Calculated properties

tetragonal Ir2AgZn5 [I4/mmm, #139], +1% uniaxial deformation along [100], cell otherwise fixed
functional: r²SCAN
electronic DOS in a window of about ±0.2 eV centered on the Fermi energy: 0.390 states/eV per atom
energy difference ΔE with respect to the unstrained lattice: 1.171 meV/atom
axial stress under uniaxial loading (tensile positive): 2.578 GPa

trigonal BaFeTeO6 [P312, #149]
functional: r²SCAN
lattice constant a: 5.094 Å
c-axis length: 5.796 Å
crystallographic density D_x: 5.312 g/cm3
average distance from each atom to its closest neighbor: 1.984 Å

orthorhombic PtCuF4 [Immm, #71]
functional: r²SCAN+D3(BJ)
electronic DOS in a window of about ±0.2 eV centered on the Fermi energy: 0.257 states/eV per atom
degree of spin polarisation around E_F: -81.70 %
highest spin magnetic moment among all atomic sites: 0.571 Bohr magnetons

rhombohedral PdF3 [R-3c, #167], ε_biax = +3.6% in the (10-10) plane
functional: PBEsol
V/N: 14 Å3/atom
observed: unstrained PdF3 (R-3c): volume = 12.78 Å³/atom (diffraction)

SrRu2Ga5 [Immm], +3% shear strain between [010] and [100]
functional: CHGNet 0.3.0 (machine-learned potential)
remark: doubtful: it relaxed to a cell whose proportions differ from the given one's by over 8%
energy difference ΔE with respect to the unstrained lattice: 0.504 meV/atom
shearing stress: 0.299 GPa

orthorhombic ordered Sn0.5Ge0.5Se [Pmn21, #31], +1% uniaxial strain parallel to [100]
functional: rev-vdW-DF2
remark: doubtful
electron effective mass: 0.23 m_0

orthorhombic Sc5Sb4Se [Immm, #71], lattice fixed to that of Sc5Sb4S
functional: PBEsol
electronic DOS in a window of about ±0.2 eV centered on the Fermi energy: 0.267 states/eV per atom

trigonal ordered Cd0.25Mg0.75S0.625Te0.375 [P3m1, #156], +1% equibiaxial strain in (0001), other strain components zero
functional: PBEsol
direction-averaged hole mass m_h (harmonic mean): 0.332 m_0
energy difference ΔE with respect to the unstrained lattice: 1.622 meV/atom
mean in-plane stress σ_∥ (positive = tensile): 1.052 GPa

orthorhombic W2Mo3Ni [Pmmm, #47]
functional: PBEsol
remark: without LO-TO splitting
highest Γ-point phonon frequency: 249 cm^-1

monoclinic Ca2HgO2Br2 [C2/m, #12]
functional: PBEsol
calculated minimum vertical band gap: 3.300 eV

monoclinic ScSb3Se4TeS [Pm, #6], at 4.5 GPa
functional: HSE06+D3
first-shell Sc bond distance (max.): 2.729 Å
dilatation ΔV/V: -11.27 %

monoclinic FeO2Br [C2/m, #12], lattice fixed to that of FeO2I
functional: r²SCAN
average distance from each atom to its closest neighbor: 2.110 Å
mean distance d_avg of the 2 nearest atoms from the Br site: 2.134 Å

monoclinic FePd2Ni [P2/m, #10], at 8 GPa
functional: PBEsol
first-shell Pd bond distance (max.): 2.643 Å
dilatation ΔV/V: -3.527 %

trigonal VZrPt2S8 [P3m1, #156]
functional: r²SCAN+D3(BJ)
ΔE_f: -1.0 eV/atom

monoclinic CoNi2Se4 [C2/m, #12], ε_biax = -0.5% in the (010) plane
functional: PBEsol
V/N: 16 Å3/atom

InTe-II, at 1.5 GPa
functional: LDA
electronic DOS in a window of about ±0.2 eV centered on the Fermi energy: 0.417 states/eV per atom
Fermi-surface average of v_F: 11.10 10⁵ m/s

tetragonal Au2CdSiSe4 [I-42m, #121]
functional: HSE06
electron effective mass: 0.06 m_0

tetragonal Pb3SnSe2Te2 [P4/mmm, #123], -1.5% uniaxial strain parallel to [110]
functional: r²SCAN
energy difference ΔE with respect to the unstrained lattice: 2.979 meV/atom
axial stress under uniaxial loading (tensile positive): -2.038 GPa

Sr2MnF6 [Cmce]
functional: GW (G0W0@r²SCAN)
calculated E_gap: 6.6 eV

rhombohedral BaB2PbO6 [R-3, #148]
functional: B1WC
calculated E_gap: 3.7 eV

Sc5RhPd4 [P4/mmm], -2% biaxial strain in the (100) plane
functional: r²SCAN
remark: doubtful
energy difference ΔE with respect to the unstrained lattice: 8.676 meV/atom

hexagonal SrAg3Al2 [P6/mmm, #191], -3% uniaxial strain parallel to [0001]
functional: PBEsol
electronic DOS in a window of about ±0.2 eV centered on the Fermi energy: 0.496 states/eV per atom
axial stress under uniaxial loading (tensile positive): -1.604 GPa

monoclinic IrSbP [P21/c, #14], ε_biax = +0.8% in the (001) plane
functional: PBEsol
calculated E_gap: 0.9 eV

tetragonal SrCu2GeS4 [I-42m, #121]
functional: PBEsol
optical transition energy (median): 4.534 eV